{"compound": "tetragonal Ni-Ag-Al compound Ni4AgAl5", "space_group": "P4/mmm", "system": "v(Ag)⁰ center, 40-atom cell", "method": "r2SCAN+rVV10", "density of states within about 0.4 eV of the Fermi level [states/eV per atom]": 0.362}
{"compound": "rhombohedral Fe-Ga compound Fe6Ga", "space_group": "R-3m", "method": "HSE06 hybrid DFT", "remark": "doubtful: it includes the strain energy of another functional's geometry", "energy of formation [eV per atom]": -0.05}
{"compound": "hexagonal La5Sn3Br (lanthanum tin bromide)", "space_group": "P63/mcm", "system": "v(Sn)⁰ center, 36-atom cell", "method": "GGA-PBEsol", "density of states within about 0.4 eV of the Fermi level [states/eV per atom]": 0.913}
{"compound": "InAlAsSb", "space_group": "R3m", "system": "neutral As interstitial, 28-atom cell, from the pure elements", "method": "r2SCAN meta-GGA", "defect formation energy [eV]": 2.70}
{"compound": "tetragonal BaLaCuO4 (barium lanthanum copper oxide)", "space_group": "I4mm", "system": "Cd(Cu) center, 1 in 5", "method": "r2SCAN meta-GGA", "lattice constant a [Å]": 3.911, "lattice constant c [Å]": 13.30, "mean distance from the doped site to its 6 nearest neighbours [Å]": 2.195, "change in volume per atom [%]": 3.593}
{"compound": "tetragonal BeCu2GeTe4", "space_group": "I-4", "system": "Ge(i)⁰ center, 40-atom cell", "method": "optPBE-vdW", "calculated widest gap near the Fermi level [eV]": 0.419, "calculated gap between filled and empty levels [eV]": 0.000}
{"compound": "tetragonal Sc-Ni-Au compound Sc3NiAu2", "space_group": "P4/mmm", "system": "Pt(Au) center, 1 in 8", "method": "GGA-PBEsol", "density of states within about 0.4 eV of the Fermi level [states/eV per atom]": 0.760}
{"compound": "monoclinic Mg-Y-Pd-Sn compound MgYPd4Sn2", "space_group": "C2/m", "method": "r2SCAN meta-GGA", "volume [Å³ per atom]": 18.1}
{"compound": "trigonal Sc3PtZn3Si2 (scandium platinum zinc silicide)", "space_group": "P31m", "method": "GGA-PBEsol", "density of states within about 0.4 eV of the Fermi level [states/eV per atom]": 0.407}
{"compound": "trigonal Zr3Ta2AlC2 (zirconium tantalum aluminum carbide)", "space_group": "P3m1", "system": "Cd(Al) center, 1 in 4", "method": "HISS", "density of states within about 0.4 eV of the Fermi level [states/eV per atom]": 0.482}
{"compound": "orthorhombic K2Li4AsSb", "space_group": "Pmm2", "system": "Ge(Sb) center, 1 in 4", "method": "AM05", "remark": "doubtful: the moment doesn't fit the electron count, so bands are partly filled on this k-mesh", "net spin moment of the cell [μB]": 0.777, "largest spin moment on one atom [μB]": 0.175}
{"compound": "2H-CuAlO2", "space_group": "P63/mmc", "system": "S substituting for O, 1 in 16", "method": "HSE06 hybrid DFT", "calculated widest gap near the Fermi level [eV]": 3.414, "calculated gap between filled and empty levels [eV]": 3.414}
{"compound": "cubic Mg3CdGe2 (magnesium cadmium germanide)", "space_group": "Pn-3m", "method": "r2SCAN meta-GGA", "energy of formation [eV per atom]": -0.24}
{"compound": "tetragonal Ti-Mn-Rh compound Ti4MnRh3", "space_group": "P4/mmm", "method": "r2SCAN meta-GGA", "density of states within about 0.2 eV of the Fermi level [states/eV per atom]": 0.846}
{"compound": "PdAl4Si", "space_group": "I41/amd", "system": "(110) surface, 6.3 Å film", "method": "r2SCAN meta-GGA", "surface energy [J/m²]": 1.15}
{"compound": "monoclinic LaBS3 (100)", "space_group": "P21/m", "system": "5.0 Å film", "method": "HSE06 hybrid DFT", "ionization potential [eV]": 6.32}
{"compound": "monoclinic Ag2Cu2Cd2SnGeSe8", "space_group": "C2", "method": "GGA-PBEsol", "energy of mixing from AgCuCdGeSe4 and AgCuCdSnSe4 in the I-4 structure [meV/atom]": 2.714}
{"compound": "Mg-Sc-Zr compound MgScZr2", "system": "(110) surface slab, about 9 Å thick, with Cd for the outermost Mg", "method": "GGA-PBEsol", "density of states within about 0.2 eV of the Fermi level [states/eV per atom]": 1.394}
{"compound": "beta-TeO3", "system": "Mn(Te) center, 12.5% Mn", "method": "HSE06 hybrid DFT", "calculated widest gap near the Fermi level [eV]": 2.037, "calculated gap between filled and empty levels [eV]": 0.440, "net spin moment of the cell [μB]": 1, "largest spin moment on one atom [μB]": 2.624, "experimental value": "undoped TeO3 (VF3-type rhombohedral (phase I, beta-TeO3), R-3c): band gap 3.25 eV (powder)"}
{"compound": "CuAl2-type AgIn2 (100)", "system": "6.8 Å film", "method": "vdW-DF-cx", "work function [eV]": 3.95}
{"compound": "RhCo2Ni2Al5", "space_group": "P4/mmm", "method": "PBEsol+SOC", "density of states within about 0.2 eV of the Fermi level [states/eV per atom]": 0.585, "largest spin moment on one atom [μB]": 0.001}
{"compound": "rhombohedral K4CdBr6 (potassium cadmium bromide)", "space_group": "R-3c", "system": "v(K)⁰ center (6-fold site), 44-atom cell", "method": "HSE06 hybrid DFT", "remark": "doubtful: the run may have ended in a false, metastable or unconverged electronic or spin state", "calculated widest gap near the Fermi level [eV]": 4.271}
{"compound": "tetragonal Y5PtTe4 (yttrium platinum telluride)", "space_group": "I4/mmm", "method": "r2SCAN meta-GGA", "volume [Å³ per atom]": 28.4}
{"compound": "triclinic CaCO3 (001)", "space_group": "P-1", "system": "18.7 Å film", "method": "r2SCAN meta-GGA", "electron affinity [eV]": 1.02}
{"compound": "cubic NaPb4B3N6", "space_group": "Im-3m", "method": "r2SCAN meta-GGA", "volume [Å³ per atom]": 15.5}
{"compound": "cinnabar-type HgSe", "system": "Hf(Hg) center, 1 in 12", "method": "HSE06 hybrid DFT", "calculated widest gap near the Fermi level [eV]": 0.568, "calculated gap between filled and empty levels [eV]": 0.568, "experimental value": "undoped HgSe (F-43m): band gap 0.0 eV (zero-gap material)"}
{"compound": "tetragonal Mg-V-Co compound MgVCo2 (110)", "space_group": "P4/mmm", "system": "6.1 Å film", "method": "r2SCAN meta-GGA", "remark": "doubtful", "mean distance to the nearest neighbour [Å]": 2.441, "distance between the film's outermost nuclei [Å]": 4.607, "shortest distance between two atoms [Å]": 2.299}
{"compound": "Y4In2O", "space_group": "P21/m", "system": "P substituting for O, 1 in 4", "method": "SevenNet-l3i5 (machine-learned potential)", "substitution energy [eV]": 3.77}
{"compound": "orthorhombic Ba3SnCl2 (barium tin chloride)", "space_group": "Immm", "system": "(001) facet, 13.7 Å film", "method": "HSE06 hybrid DFT", "remark": "doubtful: this k-mesh is coarse for a metal", "electron affinity [eV]": 1.25}
{"compound": "RbNa2Bi", "space_group": "Pmmn", "method": "r2SCAN meta-GGA", "volume [Å³ per atom]": 38.5}
{"compound": "hexagonal ScAuSi (scandium gold silicide)", "space_group": "P-6m2", "system": "(11-20) facet, 8.4 Å film", "method": "DFT-LDA", "work function [eV]": 4.53}
{"compound": "tetragonal Mg-Hf-Zn compound MgHf4Zn", "space_group": "P4/mmm", "method": "HSE06 hybrid DFT", "calculated band gap [eV]": 0.00}